DFT results

At the DFT-LDA level, Ag1 As2 In3 Te2 (#115) shows a softest optical mode frequency at q = 0 (negative if unstable) of 28.20 1/cm.
According to r2SCAN meta-GGA, F5 K2 Mo1 (#123) (remark: not the ground state; doubtful: two programs disagree under PBEsol) has a softest optical mode frequency at q = 0 (negative if unstable) of -52.41 1/cm.
At the DFT (PBEsol) level, Cl3 Mg3 P1 (#6) shows a softest optical mode frequency at q = 0 (negative if unstable) of 57.86 1/cm, an average high-frequency dielectric constant of 3.433 and a long-wavelength refractive index n∞ averaged over polarisation directions of 1.853.
According to HSE12s, Ca2ZrSnN4 (P2/m) (at 2 GPa) has a softest optical mode frequency at q = 0 (negative if unstable) of 115.0 1/cm.
According to DFT (PBEsol), Ti4 Zn1 (#139) ((100) in-plane biaxial strain of +1.2%) has a softest optical mode frequency at q = 0 (negative if unstable) of 103.9 1/cm.
At the r2SCAN meta-GGA level, As2 Ba1 Hf1 O8 (#12) (constrained to the BaTiAs2O8 lattice) shows a softest optical mode frequency at q = 0 (negative if unstable) of 16.91 1/cm, an average high-frequency dielectric constant of 3.136 and a long-wavelength refractive index n∞ averaged over polarisation directions of 1.771.
According to DFT (PBEsol), Nb2Ni (I4/mcm) has a softest optical mode frequency at q = 0 (negative if unstable) of 94.30 1/cm, a phonon contribution to the basal-plane electrical resistivity at 300 K of 68.48 μΩ-cm, a c-axis electron-phonon resistivity at 300 K of 50.41 μΩ-cm, an electron-phonon coupling constant λ of 0.929 and an electron mean free path (EMFP) at 300 K of 1.553 nm.
At the DFT (PBEsol) level, Ag1 Ga1 Sn1 (#69) shows a softest optical mode frequency at q = 0 (negative if unstable) of 27.00 1/cm.
According to SevenNet-0 (machine-learned potential), Ca1 O6 Pb2 Sr1 (#26) has a softest optical mode frequency at q = 0 (negative if unstable) of 48.18 1/cm.
At the CHGNet 0.3.0 (machine-learned potential) level, A15 Mo3Sn ((001) in-plane biaxial strain of -2%) shows a softest optical mode frequency at q = 0 (negative if unstable) of 68.06 1/cm.
At the rVV10 level, 1T-SiTe2 (under uniaxial strain of +2% in the [11-20] direction, other dimensions fixed) shows a softest optical mode frequency at q = 0 (negative if unstable) of 74.51 1/cm.
According to r2SCAN meta-GGA, Sr2AgCuAs2 (P-6m2) has a softest optical mode frequency at q = 0 (negative if unstable) of 68.34 1/cm.
According to DFT (PBEsol), Al2 As3 B3 Sb2 (#44) (pressurized to 8 GPa) has a softest optical mode frequency at q = 0 (negative if unstable) of 41.15 1/cm.
When unstrained Li2 O1 (Fm-3m) is measured, the electronic permittivity is 2.68 (infrared reflectivity). When unstrained Li2 O1 (antifluorite (C1), Fm-3m) is measured, the refractive index is 1.644 (at 589 nm). According to DFT (PBEsol), Li2 O1 (#136) ((110) in-plane biaxial strain of -3.6%) has a softest optical mode frequency at q = 0 (negative if unstable) of 119.2 1/cm, an average high-frequency dielectric constant of 3.068 and a long-wavelength refractive index n∞ averaged over polarisation directions of 1.752.
At the r2SCAN meta-GGA level, NiAs-type ScTe (under uniaxial strain of -1% in the [1-100] direction) shows a softest optical mode frequency at q = 0 (negative if unstable) of 119.3 1/cm.
At the DFT-LDA level, Br2 Cl2 Rb2 Zn1 (#139) shows a softest optical mode frequency at q = 0 (negative if unstable) of 53.56 1/cm.